{"formula": "zinc-blende InP", "measured": "volume = 25.27 Å³/atom (diffraction)", "xc": "PET-OMat-S (machine-learned potential)", "average volume per atom [Å³/atom]": 26.4}
{"formula": "antifluorite K2S", "measured": "volume = 33.65 Å³/atom (diffraction)", "xc": "PET-OMAD-S (machine-learned potential)", "average volume per atom [Å³/atom]": 32.9}
{"formula": "NaNCO", "sg": "R3m", "measured": "volume = 13.93 Å³/atom (diffraction)", "xc": "SevenNet-0 (machine-learned potential)", "average volume per atom [Å³/atom]": 14.7}
{"formula": "cubic BP", "case": "+1.5% (001) biaxial strain", "measured": "unstrained BP (F-43m): volume = 11.68 Å³/atom (diffraction)", "xc": "DFT-r2SCAN", "average volume per atom [Å³/atom]": 11.9}
{"formula": "LiGa3", "sg": "Pm-3m", "xc": "DFT (LDA)", "average volume per atom [Å³/atom]": 15.2}
{"formula": "half-Heusler RuNbSb", "sg": "F-43m", "xc": "DFT (LDA)", "average volume per atom [Å³/atom]": 18.7}
{"formula": "TiSiO4", "sg": "I-4m2", "case": "-1.2% uniaxial strain along [110]", "xc": "DFT-PBEsol", "average volume per atom [Å³/atom]": 10.0}
{"formula": "chalcopyrite SnCdAs2", "sg": "I-42d", "xc": "PET-OMAD-S (machine-learned potential)", "average volume per atom [Å³/atom]": 28.0}
{"formula": "C", "sg": "Fd-3m", "case": "+0.8% biaxial strain in the (001) plane", "measured": "unstrained C (Fd-3m): volume = 5.67 Å³/atom (323 K, diffraction)", "xc": "GFN1-xTB (tight binding)", "average volume per atom [Å³/atom]": 5.6}
{"formula": "hcp Cd", "case": "-1.5% (10-10) biaxial strain", "measured": "unstrained Cd (P63/mmc): volume = 21.59 Å³/atom (diffraction)", "xc": "PET-OMAD-S (machine-learned potential)", "average volume per atom [Å³/atom]": 20.7}
{"formula": "BeK4P2", "sg": "R-3m", "measured": "volume = 32.36 Å³/atom (diffraction)", "xc": "DFT-PBEsol", "average volume per atom [Å³/atom]": 31.3}
{"formula": "otavite (CdCO3)", "sg": "R-3c", "measured": "volume = 11.39 Å³/atom (diffraction)", "xc": "DFT (LDA)", "average volume per atom [Å³/atom]": 11.1}
{"formula": "Al2RhIr", "sg": "P4/mmm", "xc": "MACE-MPA-0 (machine-learned potential)", "average volume per atom [Å³/atom]": 13.6}
{"formula": "PtHfSi", "sg": "Pnma", "measured": "volume = 15.91 Å³/atom (diffraction)", "xc": "DFT (LDA)", "average volume per atom [Å³/atom]": 15.5}
{"formula": "rock-salt CsF", "sg": "Fm-3m", "case": "at 2 GPa", "measured": "CsF (Fm-3m) at ambient pressure: volume = 27.11 Å³/atom (diffraction)", "xc": "PET-MAD-S 1.6+D3(BJ) (machine-learned potential)", "average volume per atom [Å³/atom]": 25.0}
{"formula": "L12 Ir3Hf", "measured": "volume = 15.23 Å³/atom (diffraction)", "xc": "MACE-MPA-0 (machine-learned potential)", "average volume per atom [Å³/atom]": 15.7}